DFT results

PBE run on lanthanum titanium trioxide (P3̄m1, No. 164), at 10 GPa finished: volume strain ε_V = -7.487 %
PBEsol+D3(BJ) run on Br₂CuF₂Sb (Pmn2₁, No. 31) finished: direction-averaged hole mass m_h (harmonic mean) = 2.022 m0
PBE+D3(BJ) run on AsCd₂I (P3m1, No. 156), shear strain of +3% between the [0001] and [11̄00] directions finished: strain energy per atom = 0.156 meV/atom, shearing stress = 0.044 GPa
PET-OMat-S (machine-learned potential) run on NiAs-type platinum monobismuthide (P6₃/mmc, No. 194) finished: atomic volume = 23.6 A^3/atom [experiment: volume = 22.13 Å³/atom (diffraction)]
PBEsol run on DyFeCo4 (P-6m2), +1% biaxial strain in the (0001) plane finished: magnetic moment per atom = 2.12 Bohr magnetons per atom
PBE run on CdS (P63mc), on the lattice of HgS finished: modulus of rigidity (Hill average) = 17.93 GPa, Young's modulus (Voigt–Reuss–Hill average) = 47.53 GPa, elastic stiffness c11 = 71.05 GPa, elastic stiffness c12 = 35.99 GPa, elastic stiffness c13 = 29.04 GPa [experiment: unstrained CdS (hexagonal (6mm), P63mc): C12 = 52.1 GPa (single crystal); unstrained CdS (hexagonal, P63mc): shear modulus = 15 GPa (293 K, polycrystal average from single-crystal data), Young's modulus = 42 GPa (293 K, polycrystal average from single-crystal data), C13 = 46.16 GPa (single crystal, 298 K); unstrained CdS (wurtzite, P63mc): C11 = 84.3 GPa]
PBEsol run on cubic SRO (Pm3̄m, No. 221), at 7.5 GPa finished: lattice parameter a = 3.860 Å, calculated density = 6.832 g/cc, nearest-neighbor distance averaged over all atoms = 2.090 Å, shortest center-to-vertex distance in the O coordination polyhedron = 1.930 Å, largest O–ligand distance in the first coordination shell = 1.930 Å, volume strain ε_V = -3.840 % [experiment: SrRuO3 (orthorhombic, Pnma) at ambient pressure: density = 6.484 g/cm³]
PBEsol run on C₄MoNVW₃ (Cm, No. 8), under uniaxial strain of +2.25% in the [100] direction finished: density of states N(E) averaged over approximately E_F ± 0.2 eV = 0.163 states/eV per atom, strain energy per atom = 11.93 meV/atom, σ (uniaxial, tension positive) = 17.00 GPa
MACE-MPA-0 (machine-learned potential) run on lithium niobate (C2/m, No. 12), uniaxial strain ∥ [100]: +1.6%, transverse dimensions constant finished: strain energy per atom = 1.547 meV/atom, σ (uniaxial, tension positive) = 2.419 GPa
MACE-MPA-0 (machine-learned potential) run on LuNi₄Sn (F4̄3m, No. 216), (001) plane strained biaxially by +1%, remaining dimensions unchanged finished: strain energy per atom = 2.400 meV/atom, avg. in-plane stress (+ = tension) = 2.624 GPa
r2SCAN run on Mg₂O₅Zn₃ (Imm2, No. 44), (001) in-plane biaxial strain of -1% finished: lattice parameter a = 3.196 Å, lattice constant b = 15.93 Å, c = 4.625 Å, calculated density = 4.582 g/cc, nearest-neighbor distance averaged over all atoms = 1.964 Å, shortest center-to-vertex distance in the Mg coordination polyhedron = 1.957 Å
PBE+D3(BJ) run on AuClINa (Pmm2, No. 25), constrained to the CuAuClI lattice finished: calculated energy gap = 0.38 eV
HSE06 run on Ge₃S₄Sn (Cm, No. 8) (remark: doubtful: the step to a band edge, which was taken from another method's bands, may not hold here) finished: calculated energy gap = 0.00 eV [experiment: Ge0.75Sn0.25S (Pnma): band gap = 1.4 eV (nanostructure, diffuse reflectance)]
rigid-ion Morse (force field) run on CoO₂Zn (R3̄m, No. 166) finished: atomic volume = 9.3 A^3/atom
Stillinger-Weber (force field) run on CdSeTeZn (R3m, No. 160) (remark: without LO-TO splitting) finished: maximum zone-center phonon frequency (no LO-TO splitting) = 297 cm^-1
GLLB-SC run on GeS, sheet finished: m_e* = 0.19 m0
r2SCAN+D3(BJ) run on Zn4TeSe3 (P-43m) (remark: without LO-TO splitting) finished: maximum zone-center phonon frequency (no LO-TO splitting) = 207 cm^-1
PBE run on lanthanum diiodide, two-dimensional structure finished: calculated energy gap = 0.00 eV
PBE+U run on Sr4Fe2O7 (Cmce) finished: lattice parameter a = 13.07 Å, lattice constant b = 5.536 Å, c = 10.69 Å
PBE run on Co₂Fe₃Mn (P4/mmm, No. 123), (001) in-plane biaxial strain of -1% finished: lattice parameter a = 2.803 Å, c = 8.635 Å, calculated density = 8.332 g/cc, nearest-neighbor distance averaged over all atoms = 2.445 Å, shortest center-to-vertex distance in the Mn coordination polyhedron = 2.443 Å, largest Mn–ligand distance in the first coordination shell = 2.443 Å
HSE06@PBE run on Sb₂SeTe₂, two-dimensional structure, uniaxial strain of +1% parallel to the shortest primitive vector finished: calculated energy gap = 0.93 eV
r2SCAN run on HfSi₄TaTi₂ (Pmmm, No. 47), at 8 GPa finished: atomic volume = 14.8 A^3/atom
PET-OMat-S (machine-learned potential) run on orthorhombic AgCl₂Cs finished: atomic volume = 31.5 A^3/atom [experiment: volume = 29.84 Å³/atom (diffraction)]
r2SCAN run on Cu3Au-type Pt₃Sn, at 2.5 GPa finished: atomic volume = 16.2 A^3/atom [experiment: Pt3Sn (Pm-3m) at ambient pressure: volume = 16.00 Å³/atom (diffraction)]
LDA run on BaGeO₂S (P4/mmm, No. 123), at 10 GPa finished: total DOS at the Fermi energy = 0.145 states/eV per atom
HSE06@PBE run on MgZnO2 (I41/amd) finished: calculated lowest direct band-gap energy E_dir = 4.768 eV [experiment: MgZnO2 (alloy, P63mc): band gap = 4.5 eV (film)]
PET-OMat-S (machine-learned potential) run on HfVN2 (P-6m2), +2.4% biaxial strain in the (0001) plane finished: atomic volume = 10.5 A^3/atom
PET-OMat-S (machine-learned potential) run on AgCu₄NiSn₂ (R3m, No. 160) finished: elastic stiffness c11 = 153.9 GPa, elastic stiffness c12 = 102.8 GPa, elastic stiffness c13 = 78.43 GPa, elastic stiffness c33 = 161.8 GPa, elastic stiffness c44 = 10.02 GPa
GW (G0W0 from LDA) run on MoSSe₃W (P3m1, No. 156), under uniaxial strain of +1% in the [112̄0] direction (remark: doubtful) finished: calculated energy gap = 1.13 eV
HSE06@PBE run on h-boron nitride (P6₃/mmc, No. 194), (0001) in-plane biaxial strain of -1.5% finished: calculated energy gap = 4.90 eV [experiment: unstrained BN (h-BN, P63/mmc): band gap = 5.9 eV (approximate)]
PET-OMAD-S (machine-learned potential) run on Mo₃N₄Zr (P3̄m1, No. 164) finished: atomic volume = 10.3 A^3/atom
r2SCAN run on GePd₂Si (P2₁, No. 4) (remark: doubtful: it relaxed to a cell whose proportions differ from the given one's by over 8%) finished: density of states N(E) averaged over approximately E_F ± 0.2 eV = 0.260 states/eV per atom